Calculated properties

Q: What does GGA-PBE give for c-zirconium dioxide?
A: The a-axis length is 5.118 Å, the ρ is 6.104 g/cm³, the mean nearest-neighbour (NN) spacing is 2.216 Å and the minimum nearest-neighbour distance for Zr is 2.216 Å.
Experiment gives it a = 5.07 Å (fluorite) and a density of 5.89 g/cm³ (cubic, single crystal).

Q: What does DFT-LDA give for MnVBi2 (space group P-3m1) (remark: doubtful: it includes the strain energy of another functional's geometry)?
A: The E$_{form}$ is 0.49 eV per atom.

Task: estimate the GGA-PBEsol result for Si$_{2}$GeO$_{6}$ (space group #21).
Answer: volume 14.6 Å³/atom

Q: What does rigid-ion Morse (force field) give for 2H-cuprous aluminate (space group #194)?
A: The volume is 9.8 Å³/atom.
In experiments on CuAlO2 (P63/mmc), the volume is 9.99 Å³/atom (diffraction).

Task: estimate the GGA-PBEsol result for MgTa2O6 (space group P42/mnm) (+2.4% uniaxial strain along [001]).
Answer: calculated smallest direct gap 2.963 eV
When MgTa2O6 (P42/mnm) is measured, the optical gap is 4.28 eV (at an unstated temperature, from the absorption edge in transmission, on a single crystal).

Task: estimate the GGA-PBEsol result for zirconium mononitride (space group #194) (remark: without LO-TO splitting).
Answer: highest-frequency Γ mode without LO–TO splitting 640 1/cm

Task: estimate the PET-OMat-S (machine-learned potential) result for InGaAlP$_{3}$ (space group #156) (lattice fixed to that of InGaAlAs$_{3}$).
Answer: B$_{0}$ 38 GPa

Task: estimate the PET-MAD-S 1.6+D3(BJ) (machine-learned potential) result for W2MoS6 (space group P3m1) (+3% biaxial strain in the (0001) plane) (remark: without LO-TO splitting).
Answer: highest-frequency Γ mode without LO–TO splitting 428 1/cm

Q: What does rev-vdW-DF2 give for Al$_{2}$Ge$_{4}$O$_{11}$ (space group #2) (-1% uniaxial deformation along [010])?
A: The hole effective mass (harmonic mean over directions) is 3.173 m_0, the energy relative to the unstrained structure is 0.487 meV per atom and the axial stress under uniaxial loading (tensile positive) is -0.950 GPa.

Task: estimate the PBE+D3(BJ) result for HfSeTe (space group #10) (uniaxially strained by +2.4% along [100], zero transverse strain).
Answer: mean nearest-neighbour (NN) spacing 2.738 Å, shortest Te–X distance (X in the first shell) 2.871 Å and longest Te–neighbour distance in the first coordination sphere 2.873 Å

Q: What does r²SCAN give for SnSrNb2O6 (space group P4/mmm)?
A: The ρ is 6.140 g/cm³, the mean nearest-neighbour (NN) spacing is 2.182 Å, the a-axis length is 4.035 Å, the unit-cell parameter c is 8.109 Å and the avg. NN distance at the Sn site (12 neighbors) is 2.885 Å.

Q: What does PET-OMat-S (machine-learned potential) give for TiAuLi2 (space group P4/mmm) (remark: without LO-TO splitting)?
A: The highest-frequency Γ mode without LO–TO splitting is 443 1/cm.

Q: What does GGA-PBEsol give for L10 NiFe (+0.8% uniaxial deformation along [001])?
A: The average lateral strain is -0.282 %.

Task: estimate the TPSS result for copper (space group #225).
Answer: elastic modulus C$_{44}$ 99.35 GPa, Hill-averaged Poisson ratio 0.335, isotropic aggregate V$_{P}$ 5.208 km/s, S-wave velocity of the polycrystalline material 2.593 km/s and Debye temperature from elastic constants 384.7 K
As measured, it has a C44 of 75.1 GPa (A1, single crystal, 298 K, adiabatic), a Poisson's ratio of 0.33 (fcc, polycrystal), a longitudinal speed of sound of 4760 m/s (298 K, annealed), a transverse speed of sound of 2.33 km/s (annealed) and a Debye temperature of 310 K (fcc, approximate, temperature dependent).

Task: estimate the HSE06@PBE result for a sheet of In2Ga2SSe3.
Answer: calculated VBM–CBM gap 2.41 eV

Q: What does PET-OMat-S (machine-learned potential) give for Ga$_{2}$Al$_{2}$As$_{3}$Bi (space group #6) ((001) in-plane biaxial strain of +1.5%)?
A: The volume is 26.7 Å³/atom.

Task: estimate the MACE-MPA-0 (machine-learned potential) result for Ba$_{3}$RhSbO$_{7}$ (space group #107) (remark: without LO-TO splitting).
Answer: highest-frequency Γ mode without LO–TO splitting 590 1/cm

Task: estimate the PET-OMat-S (machine-learned potential) result for Ag4NBr (space group P-43m).
Answer: volume 24.8 Å³/atom

Task: estimate the PET-OMat-S+D3(BJ) (machine-learned potential) result for SnO (space group Pmn21) (-1% uniaxial strain along [001]).
Answer: softest optical mode frequency at q = 0 (negative if unstable) 100.4 1/cm

Q: What does HSE06+D3(BJ) give for a sheet of GeSSe (+2% biaxial strain in its plane) (remark: doubtful)?
A: The ionization potential (IP) is 6.68 eV.

Task: estimate the r²SCAN result for PtSSe (space group #8) (lattice fixed to that of SnSSe).
Answer: calculated smallest direct gap 0.964 eV

Q: What does PET-OMat-S+D3(BJ) (machine-learned potential) give for CuGaI$_{4}$ (space group #10)?
A: The volume is 30.2 Å³/atom.
Experimentally, CuGaI4 (I-4) has a volume of 35.91 Å³/atom (diffraction).

Q: What does GGA-PBEsol give for MgAg4Sn (space group F-43m) (remark: doubtful: it includes the strain energy of another functional's geometry)?
A: The E$_{form}$ is -0.05 eV per atom.

Task: estimate the GGA-PBE result for Pb2ZrSnO6 (space group Fmm2).
Answer: calculated VBM–CBM gap 2.38 eV

Task: estimate the r²SCAN result for Au$_{4}$AgIn$_{2}$Sn (space group #25) (-1.5% uniaxial deformation along [100]).
Answer: a-axis length 3.552 Å, unit-cell edge length b 4.350 Å, unit-cell parameter c 10.68 Å, ρ 12.52 g/cm³, mean nearest-neighbour (NN) spacing 2.810 Å and shortest Ag–X distance (X in the first shell) 2.845 Å

Task: estimate the HSE result for moissanite-6H (silicon carbide) (P63mc before relaxation).
Answer: calculated smallest direct gap 4.147 eV
In the lab, SiC (cubic, F-43m) shows a smallest direct gap of 6.0 eV (300 K).

Task: estimate the PET-OMat-S (machine-learned potential) result for Ge$_{3}$P$_{4}$ (space group #176).
Answer: volume 24.1 Å³/atom

Q: What does GGA-PBEsol give for a 2D slab of TiSSe (-1.2% in-plane uniaxial strain perpendicular to the shortest lattice vector)?
A: The work function Φ is 5.52 eV.

Task: estimate the GFN1-xTB (tight binding) result for Mo$_{3}$TaS$_{6}$Se$_{2}$ (space group #156) (-4.5% (0001) biaxial strain, out-of-plane dimension fixed).
Answer: calculated VBM–CBM gap 0.00 eV

Task: estimate the PET-OMAD-S (machine-learned potential) result for orthorhombic cesium lead tribromide ((001) in-plane biaxial strain of -1.2%).
Answer: volume 36.1 Å³/atom
Experimentally, unstrained CsPbBr3 (Pnma) has a volume of 39.66 Å³/atom (293 K, diffraction).

Task: estimate the HSE06@PBE result for Mg$_{4}$PdO$_{6}$ (space group #167).
Answer: calculated VBM–CBM gap 3.71 eV

Q: What does PW91 give for HfRuSe₄ (space group P4/mmm) (keeping the HfSnSe₄ lattice)?
A: The density of states N(E) averaged over approximately E$_{F}$ ± 0.2 eV is 0.516 states/eV per atom.